DFT results

HSE run on CdP2 (Pna21) finished: calculated band gap Eg = 2.1 eV [measured: CdP2 (P43212): band gap 2.02 eV (single crystal, 293 K)]
r²SCAN run on ScZnPO (No. 129) finished: formation energy from the elements = -1.9 eV atom⁻¹
HSE run on Y2In (P63/mmc), +1.2% uniaxial strain along [1-100] finished: calculated band gap Eg = 0.0 eV
r²SCAN run on Sc₂ZrIn (No. 123) finished: a = 3.343 Å, unit-cell edge length c = 8.282 Å, theoretical density = 5.308 g/cc, nearest-neighbor distance averaged over all atoms = 3.122 Å, minimum distance from Sc to its nearest neighbors = 3.101 Å, d_max from Sc to its first coordination shell = 3.343 Å
GGA-PBEsol run on MgLa₂Y (No. 99) finished: formation energy from the elements = 0.0 eV atom⁻¹
r²SCAN run on RaMg₂S₃ (No. 71) finished: calculated band gap Eg = 2.7 eV
GGA-PBEsol run on MgLaScIn (No. 216) (remark: without LO-TO splitting) finished: highest-frequency Γ mode without LO–TO splitting = 213 cm⁻¹
r²SCAN run on Cu₃VS₃Se (No. 160) (remark: without LO-TO splitting) finished: highest-frequency Γ mode without LO–TO splitting = 446 cm⁻¹
r²SCAN run on CdZn₃W₄O₁₆ (No. 3), +2% biaxial strain in the (100) plane finished: calculated band gap Eg = 3.3 eV
HISS run on HfIr2In (I4/mmm) finished: volume per atom = 17 Å³/atom
r²SCAN run on Pt₂Ni₂CuRu₃ (No. 69) (remark: without LO-TO splitting) finished: highest-frequency Γ mode without LO–TO splitting = 263 cm⁻¹
SevenNet-0 (machine-learned potential) run on ordered CGe₀.₅Si₃.₅ (No. 160) finished: formation energy from the elements = 0.2 eV atom⁻¹